First-principles data

Al₃As₂Sb (P3m1) | PBEsol | elastic stiffness constant C33: 126.9 GPa | elastic stiffness constant C44: 30.39 GPa | Poisson's ratio ν_H in the Hill approximation: 0.270 | Vickers hardness H_V from an empirical formula: 5.256 GPa | polycrystalline P-wave velocity: 5.321 km s⁻¹ | transverse sound velocity v_t of the polycrystalline aggregate: 2.985 km s⁻¹
GaP (gallium phosphide) (P6₃/mmc) | optB88-vdW | elastic stiffness constant C33: 19.17 GPa | elastic stiffness constant C44: 2.60 GPa | Poisson's ratio ν_H in the Hill approximation: 0.290; vs observed: GaP (F-43m): Poisson's ratio 0.31 (single crystal)
3R-WS2 (R3m) | optB88-vdW | elastic stiffness constant C33: 47.22 GPa | elastic stiffness constant C44: 14.00 GPa
Al₂As₂BiIn (P3m1) | PBEsol | elastic stiffness constant C33: 94.63 GPa | elastic stiffness constant C44: 14.39 GPa | Poisson's ratio ν_H in the Hill approximation: 0.335 | polycrystalline P-wave velocity: 3.746 km s⁻¹ | transverse sound velocity v_t of the polycrystalline aggregate: 1.864 km s⁻¹ | θ_D^el: 207.0 K
Cl₂Ge (P3̄m1) | rVV10 | elastic stiffness constant C33: 24.06 GPa | elastic stiffness constant C44: 8.05 GPa
BaSi2 (P6/mmm) | PBEsol | elastic stiffness constant C33: 100.4 GPa | elastic stiffness constant C44: 50.17 GPa | Poisson's ratio ν_H in the Hill approximation: 0.270 | polycrystalline P-wave velocity: 4.703 km s⁻¹ | transverse sound velocity v_t of the polycrystalline aggregate: 2.640 km s⁻¹ | θ_D^el: 302.5 K; vs observed: BaSi2 (Pnma): longitudinal speed of sound 4.1 km/s (measured sound velocity), Debye temperature 260 K
rhombohedral GeSe (R3m) | PBE | elastic stiffness constant C33: 33.91 GPa | elastic stiffness constant C44: 27.50 GPa | Poisson's ratio ν_H in the Hill approximation: 0.221 | polycrystalline P-wave velocity: 3.570 km s⁻¹ | transverse sound velocity v_t of the polycrystalline aggregate: 2.137 km s⁻¹ | θ_D^el: 245.2 K
ZnSe (zinc selenide) (P4₂/mnm) | PBEsol | elastic stiffness constant C33: 113.6 GPa | elastic stiffness constant C44: 21.35 GPa | Poisson's ratio ν_H in the Hill approximation: 0.357 | polycrystalline P-wave velocity: 4.074 km s⁻¹ | θ_D^el: 224.2 K; vs observed: ZnSe (F-43m): longitudinal speed of sound 4.58 km/s, Debye temperature 271.7 K (calorimetric, extrapolated to 0 K); ZnSe (zinc blende, F-43m): Poisson's ratio 0.28
ordered In₀.₅Ga₀.₅P (P3m1) | PBEsol | elastic stiffness constant C33: 159.0 GPa | elastic stiffness constant C44: 32.38 GPa
ordered Sc₀.₇₅In₀.₂₅N (I4/mmm) | PBE | elastic stiffness constant C33: 323.1 GPa | elastic stiffness constant C44: 147.0 GPa | Poisson's ratio ν_H in the Hill approximation: 0.221 | polycrystalline P-wave velocity: 8.207 km s⁻¹ | transverse sound velocity v_t of the polycrystalline aggregate: 4.914 km s⁻¹ | θ_D^el: 709.3 K
AlCu2InO4 (P-3m1), on the lattice of ScCu2InO4 | r2SCAN+D3(BJ) | elastic stiffness constant C33: 339.0 GPa | elastic stiffness constant C44: 32.23 GPa | Poisson's ratio ν_H in the Hill approximation: 0.329 | polycrystalline P-wave velocity: 5.424 km s⁻¹ | transverse sound velocity v_t of the polycrystalline aggregate: 2.741 km s⁻¹ | θ_D^el: 388.6 K
ordered In₀.₅Ga₀.₅N (R3̄m) | PBE | elastic stiffness constant C33: 381.0 GPa | elastic stiffness constant C44: 95.54 GPa | Poisson's ratio ν_H in the Hill approximation: 0.360 | polycrystalline P-wave velocity: 5.701 km s⁻¹ | transverse sound velocity v_t of the polycrystalline aggregate: 2.663 km s⁻¹ | θ_D^el: 396.7 K
wurtzite AlN (P63mc) | r²SCAN | elastic stiffness constant C33: 384.7 GPa | elastic stiffness constant C44: 123.1 GPa | Poisson's ratio ν_H in the Hill approximation: 0.239 | Vickers hardness H_V from an empirical formula: 20.05 GPa | polycrystalline P-wave velocity: 10.88 km s⁻¹ | transverse sound velocity v_t of the polycrystalline aggregate: 6.371 km s⁻¹; vs observed: C33 390 GPa (wurtzite, 300 K), C44 125 GPa (wurtzite, 298 K), Poisson's ratio 0.25 (hexagonal, ceramic), Knoop hardness 1200 kgf/mm² (ceramic, 100 g load), longitudinal speed of sound 10.79 km/s (ceramic, average over several tests, plate impact tests), transverse speed of sound 6333 m/s, or 6.333 km/s (wurtzite)
Ge9Sn (R3m) | GFN1-xTB (tight binding) | elastic stiffness constant C33: 121.0 GPa | elastic stiffness constant C44: 28.21 GPa | Poisson's ratio ν_H in the Hill approximation: 0.309 | Vickers hardness H_V from an empirical formula: 4.464 GPa | polycrystalline P-wave velocity: 4.571 km s⁻¹ | transverse sound velocity v_t of the polycrystalline aggregate: 2.404 km s⁻¹
SrSe₂ (strontium selenide) (I4/mcm) | PBEsol | elastic stiffness constant C33: 76.31 GPa | elastic stiffness constant C44: 26.45 GPa | Poisson's ratio ν_H in the Hill approximation: 0.263 | polycrystalline P-wave velocity: 4.004 km s⁻¹ | transverse sound velocity v_t of the polycrystalline aggregate: 2.270 km s⁻¹ | θ_D^el: 251.3 K
AsBiCa₂K₂ (P4mm), on the lattice of K2Ca2AsSb | PBE | elastic stiffness constant C33: 34.43 GPa | elastic stiffness constant C44: 6.43 GPa | Poisson's ratio ν_H in the Hill approximation: 0.292 | polycrystalline P-wave velocity: 3.214 km s⁻¹ | transverse sound velocity v_t of the polycrystalline aggregate: 1.740 km s⁻¹ | θ_D^el: 173.8 K